Calculated properties

We ran DFT-r2SCAN on the neutral In vacancy in orthorhombic InNd₆Si₂ [Immm] (remark: 4f moments left out) and found that its change of the net moment by a vacancy is -1.85 μB.
We ran DFT-r2SCAN on orthorhombic Sc₃Se [Cmcm] and found that its density is 4.17 g/cm³, its energy above competing phases is 25 meV/atom, its cohesive energy is 4.55 eV/atom and its states at Fermi level is 0.60 per eV per atom.
When orthorhombic GePd is calculated with DFT-PBEsol, the formation energy is -0.5 eV/atom.
We ran the study of adsorption in HSE06 (starting from r²SCAN+rVV10's structures) on monoclinic SbSnTe₃ (001) [P2₁/m] and found that its adsorption energy of CO by HSE06 is 0.01 eV.
We ran a hydrogen-like model (on r²SCAN's band mass) on a Cl interstitial defect in tetragonal Ag₂HgSiTe₄ [I4̄2m] (remark: a hydrogen-like estimate) and found that its defect's donor level, below the conduction-band bottom is 0.00 eV and its defect's deepest level, from the nearer band edge is 0.00 eV.
We ran DFT-HSE06 on tetragonal CeHgO₈V₂ [I4̄m2] and found that its theoretical least direct gap is 3.19 eV.
We ran DFT-r2SCAN on a F interstitial defect in pyrite N₂Pt and found that its binding energy of one added F atom is -5.30 eV, its volume that one added F atom takes up is 15.4 Å³ and its change of the cell's net moment with one F atom added is 1 μB.
When langasite-type Ge₂La₃O₁₄SbZn₃ is calculated with an estimate of Ce³⁺'s light (r²SCAN+U ΔSCF and a learned potential's force constants, scaled to measurement), the estimated energy of Ce³⁺'s 5d-4f emission is 2.89 eV.